Simulation summary

Crystal; Space group; System; Method; Result; experiment
MoSiB4; Immm; on the lattice of MoAlB4; BEEF-vdW; density of states within about 0.2 eV of the Fermi level 0.275 states/eV per atom; -
ZrNi2Sn; P63/mmc, no. 194; -; hybrid DFT (HSE06); density of states within about 0.2 eV of the Fermi level 0.516 states/eV per atom; -
ZrNi2Ag3; P6/mmm; -; DFT-LDA; density of states within about 0.2 eV of the Fermi level 0.659 states/eV per atom; -
CaLa2Ga3; P4/mmm, no. 123; +2.4% uniaxial strain along [001]; DFT (r2SCAN); "density of states within about 0.2 eV of the Fermi level 0.714 states/eV per atom; uniaxial stress, positive in tension 0.840 GPa"; -
Mo2SiGe; Cmmm; -; hybrid DFT (HSE06); "density of states within about 0.2 eV of the Fermi level 0.661 states/eV per atom; mean Fermi velocity 6.470 10⁵ m/s"; -
BaAg2Sn3; P6/mmm, no. 191; -; HSEsol; "density of states within about 0.2 eV of the Fermi level 0.299 states/eV per atom; shear modulus (Hill average) 22.00 GPa; Young's modulus (Hill average) 58.49 GPa; elastic constant C11 93.76 GPa; elastic constant C12 36.19 GPa; elastic constant C13 35.17 GPa"; -
V3B4; Immm, no. 71; -; SOGGA11; density of states within about 0.2 eV of the Fermi level 0.471 states/eV per atom; -
RuGe; R-3m, no. 166; on the lattice of PtGe; AM05; "density of states within about 0.2 eV of the Fermi level 1.260 states/eV per atom; mean Fermi velocity 2.695 10⁵ m/s"; -
Ti2Rh; I4/mmm, no. 139; -1% uniaxial strain along [001]; revTPSS; "density of states within about 0.2 eV of the Fermi level 0.467 states/eV per atom; mean Fermi velocity 4.087 10⁵ m/s; energy relative to the unstrained cell 1.280 meV/atom; uniaxial stress, positive in tension -1.889 GPa"; -
rhombohedral antimony; R-3m, no. 166; -; r2SCAN+D3(BJ); density of states within about 0.2 eV of the Fermi level 0.053 states/eV per atom; -
Ir5LiAl4; P4/mmm, no. 123; -; BEEF-vdW; density of states within about 0.2 eV of the Fermi level 0.267 states/eV per atom; -
CaSn2Sb; P4/mmm, no. 123; -1.5% biaxial strain in the (001) plane; r2SCAN+D3(BJ); "density of states within about 0.2 eV of the Fermi level 0.471 states/eV per atom; mean in-plane stress, positive in tension -1.352 GPa"; -
Sc2RuIn; P4/mmm, no. 123; -; LDA+SOC; density of states within about 0.2 eV of the Fermi level 0.373 states/eV per atom; -
ScPtIn; P-62m, no. 189; -; DFT (r2SCAN); density of states within about 0.2 eV of the Fermi level 0.638 states/eV per atom; -
C54-titanium disilicide; -; -1.2% uniaxial strain along [001]; DFT (r2SCAN); "density of states within about 0.2 eV of the Fermi level 0.340 states/eV per atom; Drude plasma energy (mean over directions) 5.350 eV; resistivity times mean free path, ρλ (mean over directions) 12.04 10⁻¹⁶ Ω m²; uniaxial stress, positive in tension -4.803 GPa"; unstrained TiSi2 (Fddd): plasma energy 4.2 eV (Drude fit to optical constants)
Cs2NaCdF6; Fm-3m, no. 225; +2.4% biaxial strain in the (001) plane; hybrid DFT (HSE06); "density of states within about 0.2 eV of the Fermi level 0.537 states/eV per atom; energy relative to the unstrained cell -0.998 meV/atom; mean in-plane stress, positive in tension 1.038 GPa"; -
Sc3AgGa2; P4/mmm, no. 123; -; DFT (PBEsol); density of states within about 0.2 eV of the Fermi level 0.777 states/eV per atom; -
Rh3PtGa2; P2/m; +3% biaxial strain in the (001) plane, other dimensions held; DFT (PBEsol); "density of states within about 0.2 eV of the Fermi level 0.760 states/eV per atom; energy relative to the unstrained cell 36.75 meV/atom; mean in-plane stress, positive in tension 12.98 GPa"; -
La2AsTe; R-3m, no. 166; +0.5% biaxial strain in the (11-20) plane; r2SCAN+SOC; "density of states within about 0.2 eV of the Fermi level 0.443 states/eV per atom; mean Fermi velocity 5.352 10⁵ m/s; energy relative to the unstrained cell 0.572 meV/atom; mean in-plane stress, positive in tension 0.576 GPa"; -
Sc4ZrCu; P4/mmm; -; DFT-LDA; density of states within about 0.2 eV of the Fermi level 1.262 states/eV per atom; -
ordered Hf0.5Ti1.5Pd; P4mm, no. 99; -; DFT (PBEsol); "density of states within about 0.2 eV of the Fermi level 0.659 states/eV per atom; shear modulus (Hill average) 61.41 GPa; Young's modulus (Hill average) 162.5 GPa; elastic constant C11 232.5 GPa; elastic constant C12 102.7 GPa; elastic constant C13 132.2 GPa"; -
Ta2VCo2Ni; C2/m; -; hybrid DFT (HSE06); "density of states within about 0.2 eV of the Fermi level 0.501 states/eV per atom; shear modulus (Hill average) 134.0 GPa; Young's modulus (Hill average) 341.7 GPa; Poisson's ratio (Hill average) 0.275; longitudinal speed of sound in a polycrystal 5.852 km/s; transverse speed of sound in a polycrystal 3.258 km/s"; -
Sc2AuIn; P4/mmm, no. 123; -; DFT (r2SCAN); density of states within about 0.2 eV of the Fermi level 0.677 states/eV per atom; -
Sb2O2Te; I4/mmm, no. 139; -; DFT (PBEsol); density of states within about 0.2 eV of the Fermi level 0.105 states/eV per atom; -